Calculated properties

Calculations on intermetallic CdRhNiPb [F-43m, no. 216] with r²SCAN-L yield a DOS within ~0.2 eV of E<sub>F</sub> of 0.884 states/eV per atom and an average Fermi velocity of 3.889 10⁵ m/s.
With PBEsol, we obtain for InGa<sub>2</sub>AlAs<sub>4</sub> (indium gallium aluminum arsenide) [P-42m, no. 111] a volume of 24.0 Å³ per atom.
With LDA, we obtain for Cs<sub>2</sub>NaScH<sub>6</sub> (cesium sodium scandium hydride) [Fm-3m, no. 225] a static relative permittivity of 10.0.
With LDA, we obtain for intermetallic TaRhPb [F-43m, no. 216] a directionally averaged hole effective mass (harmonic mean) of 0.562 m_e, a G<sub>VRH</sub> of 60.64 GPa, a Young's modulus (Voigt–Reuss–Hill average) of 163.4 GPa, an elastic stiffness coefficient c<sub>11</sub> of 257.0 GPa and an elastic stiffness coefficient c<sub>12</sub> of 139.7 GPa.
With PBEsol+DMFT, we obtain for TiSn<sub>2</sub>Se<sub>6</sub> (titanium tin selenide) [P-31m, no. 162] a largest long-lived d-shell local moment in the paramagnetic state of 0.053 Bohr magnetons, a highest instantaneous on-site magnetic moment of the d electrons of 1.414 Bohr magnetons and a quasiparticle mass enhancement of 1.059.
Calculations on RbAuF<sub>6</sub> (rubidium gold fluoride) [R-3m, no. 166] with HSE06 yield a Debye temperature (elastic) of 139.9 K.
Calculations on intermetallic PtAgCu<sub>3</sub> [Cm, no. 8] with r²SCAN+rVV10 yield a DOS within ~0.4 eV of E<sub>F</sub> of 0.325 states/eV per atom.
Calculations on Ra<sub>2</sub>Rb<sub>2</sub>S<sub>2</sub>O [Cm, no. 8] with PBEsol (remark: doubtful) yield a directionally averaged hole effective mass (harmonic mean) of 1.178 m_e.
With r²SCAN, we obtain for InCuSiTe<sub>3</sub>Se [P1, no. 1] an effective mass of electrons of 0.30 m_e.
With r²SCAN+D3(BJ), we obtain for Mg<sub>2</sub>GeO<sub>4</sub> [Cmc2<sub>1</sub>, no. 36] (at 5 gigapascals) a lowest zone-center optical phonon frequency (negative if imaginary) of 76.21 cm^-1, an average ε<sub>∞</sub> of 3.354 and a n<sub>avg</sub> (long-wavelength limit, mean over directions) of 1.831. In the lab, Mg2GeO4 (Fd-3m) at ambient pressure shows a refractive index of 1.769 (powder, at 589 nm, grain immersion in white light).
With DD-RSH-CAM, we obtain for AlAsSnSe [P3m1] a calculated smallest direct gap of 1.381 eV.
With HSE06, we obtain for CdZn3Se4 [P-4m2] (-1.5% biaxial strain in the (110) plane) (remark: without LO-TO splitting) a highest Γ-point phonon frequency of 232 cm^-1.
Calculations on KIrS<sub>2</sub> (potassium iridium sulfide) [R3m, no. 160] with HISS yield a calculated smallest direct gap of 3.066 eV.
Calculations on intermetallic Mn<sub>2</sub>Fe<sub>4</sub>Al<sub>3</sub>In<sub>3</sub> [I4/mmm, no. 139] with HSE12 (remark: doubtful: it relaxed to a cell whose proportions differ from the given one's by over 8%) yield a DOS within ~0.4 eV of E<sub>F</sub> of 0.253 states/eV per atom, a spin polarization ratio near the Fermi energy of 3.71 % and a maximum spin magnetic moment on a single atom of 4.403 Bohr magnetons.
With PBEsol, we obtain for MgB<sub>2</sub>Se<sub>2</sub>S<sub>2</sub> [Cm, no. 8] a volume of 18.3 Å³ per atom.
With rev-vdW-DF2, we obtain for SrCaI4 [P2/m] (-1% biaxial strain in the (100) plane) (remark: without LO-TO splitting) a highest Γ-point phonon frequency of 192 cm^-1.
Calculations on Ti4GaC2As [P-6m2] with HSE06 yield a DOS within ~0.2 eV of E<sub>F</sub> of 0.397 states/eV per atom.
Calculations on Cu<sub>2</sub>Si (copper silicide) [P-62m, no. 189] with N12 yield a volume of 12.2 Å³ per atom.
Calculations on FrCdCl<sub>3</sub> (francium cadmium chloride) [P6<sub>3</sub>/mmc, no. 194] with r²SCAN+SOC yield a volume of 31.6 Å³ per atom.
With LDA, we obtain for Fe2CoMn3 [P2/m] (remark: not the ground state; doubtful) a heat of formation of -0.07 eV per atom.
With LDA (VWN), we obtain for intermetallic Ti<sub>3</sub>Mn<sub>2</sub>Fe [P4/mmm, no. 123] (-3% biaxial strain parallel to (001)) a DOS within ~0.2 eV of E<sub>F</sub> of 0.850 states/eV per atom and a maximum spin magnetic moment on a single atom of 0.000 Bohr magnetons.
Calculations on MgBa<sub>2</sub>N<sub>6</sub>C<sub>6</sub>O<sub>6</sub> [R-3, no. 148] with MACE-MPA-0 (machine-learned potential) (remark: without LO-TO splitting) yield a highest Γ-point phonon frequency of 1504 cm^-1.
With PBEsol, we obtain for Tl<sub>2</sub>AgAsS<sub>2</sub> [I-4m2, no. 119] (at 1 gigapascals) a lowest zone-center optical phonon frequency (negative if imaginary) of 21.34 cm^-1.
With MACE-MPA-0 (machine-learned potential), we obtain for CaScGe<sub>2</sub> (calcium scandium germanide) [Amm2, no. 38] a G<sub>VRH</sub> of 44.61 GPa, a Young's modulus (Voigt–Reuss–Hill average) of 110.5 GPa, a Poisson's ratio (Voigt–Reuss–Hill average) of 0.239, an aggregate compressional wave velocity V<sub>P</sub> of 5.450 km/s, a polycrystalline shear wave velocity of 3.192 km/s and a Debye temperature (elastic) of 377.0 K.